Computed values

compound & symmetry & case & experiment & method & remark & result \\
\hline
RuCuAg2Co2 & C2/m & - & - & r2SCAN & - & electronic DOS in a window of about ±0.4 eV centered on the Fermi energy 0.599 states/eV per atom; spin polarization around the Fermi energy -45.48 %; maximum site-projected spin moment 2.082 Bohr magnetons \\
LiNbO3-type ZnTiO3 & R3c & - & ZnTiO3 (R-3): band gap = 3.1 eV & HSE06 & - & calculated band-gap energy 4.61 eV \\
In4AlAs3Sb2 & Imm2 & - & - & HSE06 & - & conduction-band effective mass 0.04 m_0 \\
TiMgN2 & P3m1 & - & - & RPA@r2SCAN & - & ΔEf -1.27 eV per atom \\
Ca4AsS2Cl & I4/mmm & - & - & WC & - & bulk modulus B 51 GPa \\
NaSbTe2 & C2/c & - & - & HSE06 & - & volume 33.3 Å³ per atom \\
SnAg2BeTe3S & P1 & - & - & rSCAN & - & calculated band-gap energy 0.73 eV \\
HfZnGa & P63/mmc & - & - & r2SCAN & - & electronic DOS in a window of about ±0.2 eV centered on the Fermi energy 0.330 states/eV per atom \\
LiHTe & Pmc21 & - & - & HSE06@PBE & - & calculated band-gap energy 2.70 eV \\
Cd5CaAs4 & P-3m1 & - & - & BLYP & - & electronic DOS in a window of about ±0.2 eV centered on the Fermi energy 0.188 states/eV per atom \\
Nb5Zr4 & P-3m1 & - & - & SG4 & - & volume 19.4 Å³ per atom \\
TaP & Cmcm & +2% biaxial strain in the (001) plane, other dimensions held & - & r2SCAN & - & reflectance (589 nm) 47.88 %; RI at 589 nm 3.486; k (589 nm) 2.575; RI at 193 nm 2.235; k (193 nm) 2.440 \\
TlAgBr2Cl2 & Cm & - & - & PET-OMat-S+D3(BJ) (machine-learned potential) & - & G_Hill 8.01 GPa; polycrystalline Young's modulus (Hill) 21.06 GPa; Hill-averaged Poisson ratio 0.314 \\
ZnAg2SiSSe3 & Cm & - & - & PBEsol & doubtful & hole effective mass (harmonic mean over directions) 0.373 m_0 \\
AlCr2TiC2 & P63/mmc & at 5 GPa & - & PBEsol & - & electronic DOS in a window of about ±0.4 eV centered on the Fermi energy 0.697 states/eV per atom; spin polarization around the Fermi energy 6.39 %; maximum site-projected spin moment 0.345 Bohr magnetons \\
BiCsSSe & R3m & -0.8% biaxial strain in the (0001) plane & - & HSE06 & doubtful & hole effective mass (harmonic mean over directions) 0.684 m_0 \\
Zn2SeO & P-4m2 & - & - & HSE06 & - & calculated band-gap energy 1.46 eV \\
InHgAsS & R3m & - & - & SOGGA & without LO-TO splitting & top zone-centre optical mode 279 cm⁻¹ \\
ZrSiC2 & Pmm2 & - & - & PBEsol & - & electronic DOS in a window of about ±0.2 eV centered on the Fermi energy 0.403 states/eV per atom \\
Sc2KRbP2O & I4mm & - & - & vdW-DF-C09 & doubtful: it includes the strain energy of another functional's geometry & ΔEf -1.68 eV per atom \\
Pt6GeSi2 & Fmmm & +1.6% biaxial strain in the (001) plane & - & PBEsol & - & electronic DOS in a window of about ±0.2 eV centered on the Fermi energy 0.260 states/eV per atom; total energy per atom referenced to zero strain 9.985 meV per atom; average in-plane stress (tensile positive) 6.333 GPa \\
NiCr4InSe8 & F-43m & - & - & MACE-MPA-0 (machine-learned potential) & - & bulk modulus B 65 GPa \\
OsCl4 & Cmmm & - & - & PBEsol+SOC & - & maximum site-projected spin moment 1.125 Bohr magnetons; maximum on-site orbital magnetic moment (absolute value) 0.150 Bohr magnetons \\
BiSb & R3m & - & - & PET-MAD-S 1.6 (machine-learned potential) & - & bulk modulus B 31 GPa \\
TiCaF6 & Fm-3m & +1% biaxial strain in the (001) plane & - & PET-MAD-S 1.6 (machine-learned potential) & - & total energy per atom referenced to zero strain 1.905 meV per atom; average in-plane stress (tensile positive) 1.704 GPa \\
Sn3TiS6Se2 & R-3m & - & - & r2SCAN & - & volume 23.8 Å³ per atom \\
SnCdCu2Se4 & Pmm2 & - & - & TM & - & electronic DOS in a window of about ±0.2 eV centered on the Fermi energy 0.076 states/eV per atom \\
ZnCu2SiSSe3 & Cm & - & - & PBEsol & - & lowest ω_opt(Γ) (< 0 if imaginary) 63.58 cm⁻¹; energy at which optical absorption first reaches 10 per micrometre 1.845 eV; reflectance (589 nm) 30.78 %; RI at 589 nm 3.366; k (589 nm) 0.625; RI at 193 nm 2.215 \\
MnFe2Pt9 & P4/mmm & - & - & HSE03 & not the ground state & volume 14.9 Å³ per atom \\
cubic Laves phase Ni2Sc & - & +2% uniaxial strain along [001] & unstrained Ni2Sc (Fd-3m): volume = 13.72 Å³/atom (diffraction) & r2SCAN+rVV10 & - & volume 13.3 Å³ per atom \\
AlCoSc2 & P4/mmm & on the lattice of Sc2CoIn & - & HSE06 & - & net magnetization 0.26 μB/atom \\
Ti2CrN3 & I4/mmm & -1.5% biaxial strain in the (001) plane & - & PBEsol+DMFT & - & largest long-lived d-shell local moment in the paramagnetic state 1.605 Bohr magnetons; maximum instantaneous local moment of a d shell 2.264 Bohr magnetons \\